Calculated properties

Within DD-RSH-CAM, Ba2In2O5 [No. 12] is found to have a computed smallest direct gap of 4.518 eV. Experimentally, Ba2In2O5 (Ima2) has an optical gap of 2.94 eV (at an unstated temperature, by diffuse reflectance spectroscopy, on a polycrystal).
CdZn3Se3Te [No. 8] (uniaxial ε_[001] = +3%, ε⊥ = 0) was studied in MN12-SX, where its computed electronic band gap equals 1.1 eV.
BaSrB2Se5 [No. 1] was studied in PBEsol, where its static εr equals 9.
Within PET-MAD-S 1.6 (machine-learned potential), TaTi2Al4 [No. 139] is found to have a shear modulus (VRH average) of 77.08 GPa, a Hill-averaged Young's modulus of 190.2 GPa, an elastic constant C11 of 221.4 GPa, an elastic constant C12 of 96.18 GPa, an elastic constant C13 of 71.51 GPa and an elastic constant C33 of 168.1 GPa.
Ta2CuAl3 [No. 166] was studied in MACE-MPA-0 (machine-learned potential), where its shear modulus (VRH average) equals 101.8 GPa, its Hill-averaged Young's modulus equals 256.9 GPa, its elastic constant C11 equals 319.3 GPa, its elastic constant C12 equals 113.2 GPa, its elastic constant C13 equals 105.0 GPa and its elastic constant C33 equals 329.7 GPa.
Within HSE06, GaAl4AsSb4 [No. 160] is found to have a computed smallest direct gap of 0.376 eV.
Li2CuBi [No. 63] was studied in HSE06, where its bulk modulus B0 equals 31 GPa.
Within HSE06, LiBaAlSb2 [No. 119] is found to have a computed smallest direct gap of 0.950 eV.
Ti6Cd2Cu [No. 69] (+2.25% strain applied along the [010] axis) was studied in WC, where its average DOS within approximately ±0.2 eV of the Fermi level equals 0.874 states/eV per atom.
Within evGW0@r2SCAN, La2TaNbS8 [No. 5] is found to have a computed electronic band gap of 1.5 eV.
Within PBEsol+DMFT, Mn3Ga2Al [No. 65] (shear strain of +3% between the [010] and [001] directions) is found to have a largest long-lived d-shell local moment in the paramagnetic state of 2.726 μB and a maximum instantaneous local moment of a d shell of 3.086 μB.
Within MS0, La2AlGe [Amm2] is found to have a ΔHf of -0.7 eV/atom.
Within PBEsol, Au4Si [No. 121] is found to have a ΔHf of 0.0 eV/atom.
La4Zn3Ga [R-3m] was studied in vdW-DF3-opt2, where its volume per atom equals 26 A^3/atom.
Within r2SCAN, inverse spinel Fe3O4 (remark: without LO-TO splitting) is found to have a highest optical phonon frequency at Γ of 619 1/cm. Experimentally, it has a highest zone-centre phonon of 668 cm⁻¹ (inverse spinel, A1g Raman mode, Raman spectroscopy).
Within PBEsol, Nb3Mo4 [R-3m] is found to have a ΔHf of -0.1 eV/atom.